First-principles data

Formula, Symmetry, Case, Functional, Result, experiment
Nb₃In, P4/mmm, -, r2SCAN, cell length a 3.436 Å; unit-cell edge length c 6.390 Å; calculated density 8.665 g/cm^3; average nearest-neighbour interatomic distance 2.873 Å, -
SnGe2SeTe2, I4/mmm, -, r2SCAN, cell length a 4.233 Å; unit-cell edge length c 18.00 Å; calculated density 6.156 g/cm^3; average nearest-neighbour interatomic distance 2.947 Å, -
DyEu₂Fe₆Sn₅, Immm, -, PBE+U, cell length a 4.415 Å; lattice constant b 10.20 Å; unit-cell edge length c 12.66 Å, -
LaCoGa₆, P4/mmm, -, r2SCAN, cell length a 4.230 Å; unit-cell edge length c 8.008 Å; calculated density 7.142 g/cm^3; average nearest-neighbour interatomic distance 2.554 Å, -
V₂Ti₃Si₄, P2₁/c, -, r2SCAN, cell length a 6.569 Å; lattice constant b 6.594 Å; unit-cell edge length c 6.324 Å; calculated density 4.597 g/cm^3; average nearest-neighbour interatomic distance 2.454 Å; angle between the a and c axes of the conventional cell 109.3 deg, -
Ba6Se4S, C2/m, -, r2SCAN, cell length a 8.099 Å; lattice constant b 13.97 Å; unit-cell edge length c 8.098 Å; calculated density 4.512 g/cm^3; average nearest-neighbour interatomic distance 3.261 Å; angle between the a and c axes of the conventional cell 109.7 deg, -
chalcopyrite CuAlSe₂, I4̄2d, -, HSE06, cell length a 5.630 Å; unit-cell edge length c 11.03 Å; calculated density 4.718 g/cm^3; average nearest-neighbour interatomic distance 2.410 Å; shortest bond length from Al to its first coordination sphere 2.399 Å; longest Al bond length in the first coordination shell 2.399 Å, "a = 5.617, c = 10.92 Å (chalcopyrite, 298 K), density 4.7 g/cm³ (chalcopyrite)"
Zr₃Co₂Cu₃, P6̄2m, -2.25% uniaxial strain along [0001], r2SCAN, cell length a 6.720 Å; unit-cell edge length c 3.175 Å; calculated density 7.785 g/cm^3; average nearest-neighbour interatomic distance 2.580 Å; shortest bond length from Co to its first coordination sphere 2.574 Å; longest Co bond length in the first coordination shell 2.691 Å, -
Mn5SeTe4, I-4m2, no spin, PBEsol, cell length a 3.777 Å; unit-cell edge length c 30.06 Å; calculated density 6.690 g/cm^3; average nearest-neighbour interatomic distance 2.390 Å, -
C₂Cl₄N₃P, Cmcm, -, HSE06+D3, cell length a 7.290 Å; lattice constant b 12.88 Å; unit-cell edge length c 8.769 Å; calculated density 1.927 g/cm^3; average nearest-neighbour interatomic distance 1.553 Å; shortest bond length from P to its first coordination sphere 1.608 Å, -
PtCu₅Al₄, P3m1, -2.4% biaxial strain in the (0001) plane, r2SCAN, cell length a 2.646 Å; unit-cell edge length c 21.61 Å; calculated density 7.863 g/cm^3; average nearest-neighbour interatomic distance 2.569 Å; shortest bond length from Al to its first coordination sphere 2.535 Å; longest Al bond length in the first coordination shell 2.891 Å, -
BaSn2O3, C2/c, at 0.5 GPa, HSE06, cell length a 5.688 Å; lattice constant b 10.81 Å; unit-cell edge length c 8.103 Å; calculated density 5.639 g/cm^3; average nearest-neighbour interatomic distance 2.156 Å; shortest bond length from Sn to its first coordination sphere 2.045 Å, -
La₆SbBi₅, C2/m, -1.5% uniaxial strain along [100], r2SCAN, cell length a 8.010 Å; lattice constant b 14.14 Å; unit-cell edge length c 8.179 Å; calculated density 7.607 g/cm^3; average nearest-neighbour interatomic distance 3.297 Å; shortest bond length from Sb to its first coordination sphere 3.281 Å, -
ordered Hf₀.₇₅Zr₀.₂₅O₂, Amm2, +1% biaxial strain in the (001) plane, r2SCAN, cell length a 3.619 Å; lattice constant b 7.236 Å; unit-cell edge length c 10.37 Å; calculated density 9.225 g/cm^3; average nearest-neighbour interatomic distance 2.072 Å; shortest bond length from Zr to its first coordination sphere 2.079 Å, -
BaLaFeTaO₆, I4̄, -, PBEsol, cell length a 5.633 Å; unit-cell edge length c 8.142 Å; calculated density 7.830 g/cm^3; average nearest-neighbour interatomic distance 2.120 Å; shortest bond length from O to its first coordination sphere 1.993 Å; longest O bond length in the first coordination shell 2.081 Å, -
C₁₆H₆N₄O₄, P2₁, at 3 GPa, r²SCAN+D3(BJ), cell length a 3.471 Å; lattice constant b 8.302 Å; unit-cell edge length c 19.39 Å; calculated density 1.898 g/cm^3; average nearest-neighbour interatomic distance 1.202 Å; shortest bond length from O to its first coordination sphere 1.220 Å, -
SrCaFeGeO₆, I4̄m2, -, PBEsol, cell length a 5.349 Å; unit-cell edge length c 7.559 Å; calculated density 5.408 g/cm^3; average nearest-neighbour interatomic distance 2.044 Å, -
Co₅Pd₄Ni, P3m1, +2% uniaxial strain along [1-100], PBEsol, cell length a 2.649 Å; unit-cell edge length c 20.67 Å; calculated density 10.44 g/cm^3; average nearest-neighbour interatomic distance 2.499 Å; shortest bond length from Ni to its first coordination sphere 2.426 Å; longest Ni bond length in the first coordination shell 2.649 Å, -
RuCo₂Ni₂Si₁₀, R3m, +2.4% uniaxial strain along [0001], r2SCAN, cell length a 3.753 Å; unit-cell edge length c 48.80 Å; calculated density 5.165 g/cm^3; average nearest-neighbour interatomic distance 2.314 Å; shortest bond length from Ru to its first coordination sphere 2.404 Å; longest Ru bond length in the first coordination shell 2.587 Å, -
beta-As2Te3, R-3m, +0.75% biaxial strain in the (0001) plane, HSE06+D3, cell length a 4.053 Å; unit-cell edge length c 29.06 Å; calculated density 6.418 g/cm^3; average nearest-neighbour interatomic distance 2.842 Å; shortest bond length from Te to its first coordination sphere 2.812 Å; longest Te bond length in the first coordination shell 2.963 Å, "unstrained As2Te3 (C2/m): density 6 g/cm³ (300 K); unstrained As2Te3 (R-3m): a = 4.047, c = 29.492 Å (300 K, powder diffraction)"
HfTiGe, P-62m, -1% uniaxial strain along [11-20], r2SCAN, cell length a 7.035 Å; unit-cell edge length c 3.706 Å; calculated density 9.430 g/cm^3; average nearest-neighbour interatomic distance 2.666 Å; shortest bond length from Ti to its first coordination sphere 2.544 Å; longest Ti bond length in the first coordination shell 2.692 Å, -
Co₂PtCu, Pmmm, -, PBEsol, cell length a 2.595 Å; lattice constant b 3.643 Å; unit-cell edge length c 5.061 Å; calculated density 13.06 g/cm^3; average nearest-neighbour interatomic distance 2.451 Å, -
TiFe₃Al₂, P4/mmm, -, PBEsol, cell length a 2.892 Å; unit-cell edge length c 8.572 Å; calculated density 6.238 g/cm^3; average nearest-neighbour interatomic distance 2.488 Å, -
C₈H₁₂O₄, P1̄, at 4 GPa, r²SCAN+D3(BJ), cell length a 5.404 Å; lattice constant b 5.600 Å; unit-cell edge length c 5.919 Å; calculated density 1.738 g/cm^3; average nearest-neighbour interatomic distance 1.116 Å; shortest bond length from O to its first coordination sphere 0.973 Å, -